Computed values

Q: What does PET-OMat-S (machine-learned potential) give for rhombohedral GaAlAsSb (space group R3m, #160) (+4.5% [11-20]/[0001] shear strain)?
A: The energy relative to the unstrained cell is 4.865 meV/atom and the shear stress is 1.274 GPa.

Q: What does HSE06+D3(BJ) give for orthorhombic InTe (space group Fmm2, #42)?
A: The calculated smallest direct gap is 1.073 eV.
Experiment gives InTe (tetragonal TlSe-type, I4/mcm) a band gap of 0.4 eV (77 K, scanning tunnelling spectroscopy).

Q: What does r²SCAN give for hexagonal ZnS (space group P63mc, #186) (+2% (0001) biaxial strain) (remark: without LO-TO splitting)?
A: The highest zone-center phonon is 335 cm⁻¹.
Experiment gives unstrained ZnS (F-43m) a highest zone-centre phonon of 276.9 cm⁻¹ (inelastic neutron scattering at room temperature).

Task: estimate the r²SCAN result for orthorhombic RaMg2TeS2 (space group Immm, #71).
Answer: calculated band gap 1.92 eV

Q: What does MACE-MPA-0 (machine-learned potential) give for orthorhombic Ce2Fe3CoP4 (space group C222, #21)?
A: The volume is 14.6 Å³ per atom.

Task: estimate the r2SCAN+rVV10 result for La2ZnPtO6 (space group R-3).
Answer: electron effective mass 1.21 electron masses

Task: estimate the SCAN result for hexagonal Y3RhIn2Al3 (space group P-62m, #189).
Answer: calculated band gap 0.00 eV

Q: What does RPA@PBEsol give for tetragonal Pt2Al3 (space group I4/mmm, #139) (remark: doubtful: it includes the strain energy of another functional's geometry)?
A: The formation energy is -0.84 eV per atom.
When Pt2Al3 (P-3m1) is measured, the formation enthalpy is -475 kJ/mol (quoted from the de Boer and Pretorius compilations).

Task: estimate the GGA-PBEsol result for monoclinic Sn2Cd2Se3Te (space group Pm, #6).
Answer: formation energy -0.33 eV per atom

Q: What does r²SCAN give for rhombohedral LiYSSe (space group R3m, #160)?
A: The electron effective mass is 0.46 electron masses.

Q: What does vdW-DF give for tetragonal Sc3PtNi2 (space group P4/mmm, #123)?
A: The density of states within about 0.2 eV of the Fermi level is 0.631 states/eV per atom.

Q: What does SCAN give for V2SiMoC4 (space group P3m1) (-1.5% biaxial strain in the (0001) plane)?
A: The volume is 11.2 Å³ per atom.

Task: estimate the GGA-PBEsol result for Fe7Pt (space group Im-3m) (on the lattice of Fe7Ni).
Answer: lowest optical phonon at the zone centre (negative if imaginary) 127.3 cm⁻¹

Q: What does rVV10 give for trigonal VPtTe4 (space group P-3m1, #164)?
A: The formation energy is -0.28 eV per atom.

Task: estimate the MACE-MPA-0 (machine-learned potential) result for orthorhombic Ta2Mo2CN3 (space group Pmm2, #25).
Answer: volume 10.6 Å³ per atom

Q: What does r²SCAN give for monoclinic Ag2SnSeSTe (space group Cc, #9)?
A: The volume is 28.5 Å³ per atom.

Q: What does AM05 give for BaPtSn3 (space group I4mm)?
A: The formation energy is -0.72 eV per atom.

Task: estimate the GGA-PBEsol result for tetragonal MgAuZn2Se4 (space group I-42m, #121).
Answer: density of states within about 0.2 eV of the Fermi level 0.582 states/eV per atom

Q: What does HSEsol give for orthorhombic HgZn3STe3 (space group Amm2, #38)?
A: The calculated smallest direct gap is 0.871 eV.

Task: estimate the PBE0 result for pyrite-type SiO2 (space group Pa-3) (at 3 GPa) (remark: without LO-TO splitting).
Answer: highest zone-center phonon 851 cm⁻¹
Experiment gives SiO2 (rutile (stishovite), P42/mnm) at ambient pressure a highest zone-centre phonon of 967 cm⁻¹ (Raman scattering).

Task: estimate the GGA-PBEsol result for orthorhombic BaAu2P4 (space group Fddd, #70) (+2% (010) biaxial strain).
Answer: calculated band gap 0.28 eV

Q: What does HSE give for trigonal BaLaAu2As2 (space group P-3m1, #164) (constrained to the BaLaNi2As2 lattice)?
A: The calculated band gap is 0.00 eV.

Q: What does optPBE-vdW give for monoclinic Mo4S7Se (space group Cm, #8)?
A: The electron effective mass is 0.69 electron masses.

Q: What does HSE give for monoclinic Li2In2Se3Te (space group C2, #5)?
A: The calculated smallest direct gap is 2.365 eV.

Task: estimate the GGA-PBEsol result for 2H-Au (remark: without LO-TO splitting).
Answer: highest zone-center phonon 145 cm⁻¹

Q: What does r²SCAN give for orthorhombic Au6LiAg (space group Cmmm, #65) (uniaxially strained by +1.5% along [010])?
A: The longest distance from Ag to its first shell of neighbours is 2.918 Å and the mean transverse strain is -0.653 %.

Task: estimate the r2SCAN+rVV10 result for alpha-GeS (uniaxially strained by -1.6% along [001]).
Answer: energy relative to the unstrained cell 0.473 meV/atom and uniaxial stress, positive in tension -0.447 GPa

Q: What does MACE-MPA-0 (machine-learned potential) give for tetragonal YZrO2 (space group P4/mmm, #123)?
A: The volume is 13.5 Å³ per atom.

Q: What does GGA-PBEsol give for hexagonal MnCoGe (space group P63/mmc, #194) (uniaxially strained by +1.5% along [11-20])?
A: The magnetic moment is 0.93 μB per atom.
Experiment gives unstrained MnCoGe (Ni2In type, P63/mmc) a saturation moment per atom of 0.92 μB (approximate).

Task: estimate the r²SCAN result for orthorhombic SnAs3 (space group Pmm2, #25).
Answer: volume 23.3 Å³ per atom

Q: What does PET-OMAD-S (machine-learned potential) give for trigonal Ti2Ta3WC3 (space group P3m1, #156) (remark: without LO-TO splitting)?
A: The highest zone-center phonon is 663 cm⁻¹.

Task: estimate the r²SCAN result for trigonal LaAgCdP2 (space group P3m1, #156) (remark: without LO-TO splitting).
Answer: highest zone-center phonon 281 cm⁻¹